Simulation summary

With DFT-HSE06, we obtain for the (1 0 0) facet of tetragonal Ge1 Sc2 Te4 in I4̄m2, no. 119 (14.6 Å slab) a calculated smallest valence-to-conduction band gap at the same k-point of 1.256 eV.

With DFT-PBE, we obtain for tetragonal N2 Sc1 Y1 in P4/mmm, no. 123 a Voigt–Reuss–Hill shear modulus of 132.8 GPa, a Hill-averaged Young's modulus of 317.5 GPa, a c11 of 351.7 GPa, a c12 of 78.02 GPa, a c13 of 89.59 GPa and a c33 of 345.7 GPa.

With r²SCAN+rVV10, we obtain for a neutral vacancy on the Zn sublattice (V_Zn) in 2H-zinc sulphide (zinc-rich, 36 atoms/cell) (remark: doubtful: it includes the strain energy of another functional's geometry) a defect formation energy of 4.57 eV.

Calculations on the (1 0 1) facet of tetragonal Ba3 In2 O6 in I4/mmm, no. 139 (12.3 Å slab) with rSCAN yield a conduction band minimum below the vacuum level of 3.26 eV.

With MACE-MPA-0 (machine-learned potential), we obtain for Cu substituting for Zn (Cu_Zn) in B2 YZn (1 in every 16 substituted) a substitution energy E_sub of 0.26 eV.

Calculations on monoclinic yttrium niobate in P2₁, no. 4 with HSE06@PBE yield a calculated band gap of 4.57 eV. When YNbO4 (C2/c) is measured, the band gap is 4.1 eV (powder, absorption edge and luminescence excitation).

With DFT-PBEsol, we obtain for the (1 0 0) facet of tetragonal Ce1 Ge2 Ni2 in I4/mmm, no. 139 (8.2 Å slab) a specific surface energy of 1.59 J/m2.

Calculations on the (11-20) surface of KO3Cl phase II in R3m (8.6 Å film) with HSE06@PBE yield a calculated band gap of 6.73 eV. Experiment gives bulk KO3Cl (P21/m) a band gap of 8.0 eV (reflection and photoemission yield spectra).

Calculations on a two-dimensional crystal of rhombohedral Ga1 In1 S1 Se1 in R3m, no. 160 (1 monolayer) with PBE+D3(BJ) yield a ΔE_f of -0.52 eV atom⁻¹.

Calculations on the (110) surface of δ′-Ti2N in I41/amd (5.8 Å film) with DFT (LDA) yield a near-Fermi-level density of states (DOS, window half-width ≈ 0.2 eV) of 0.986 states/eV per atom.

With DFT-PBE, we obtain for ε-iron a volume of 10.2 A^3/atom. As measured, Fe (Im-3m) has a volume of 11.64 Å³/atom (10 K, diffraction).

With DFT-r2SCAN, we obtain for the (0 0 1) facet of orthorhombic Ge6 Nb1 Ta2 in C222, no. 21 (6.8 Å slab) (remark: doubtful: it includes the strain energy of another functional's geometry) a specific surface energy of 1.97 J/m2.

Calculations on P substituting for Se (P_Se) in tetragonal ordered MgS₀.₅Se₀.₅ in P4̄m2, no. 115 (1 in every 8 substituted) with PET-OMat-S (machine-learned potential) yield a substitution energy E_sub of 2.54 eV.

Calculations on KNaTaNbO6 in Pmmm with DFT-PBEsol (remark: doubtful) yield an orientationally averaged effective hole mass (harmonic average) of 1.803 mₑ.

Calculations on H substituting for O (H_O) in tetragonal Ba1 Nb2 O6 Sr1 in I4/mmm, no. 139 (1 in every 18 substituted) with DFT-PBEsol yield an a-axis lattice constant of 5.736 Å, a c lattice constant of 8.077 Å, an average distance from the dopant site to its 2 nearest neighbors of 2.024 Å and a ΔV_atom/V_atom of -0.078 %.

With DFT-PBEsol, we obtain for the (11-20) surface of Ba2CaF6 in P-3m1 (8.5 Å film) a calculated smallest valence-to-conduction band gap at the same k-point of 5.716 eV.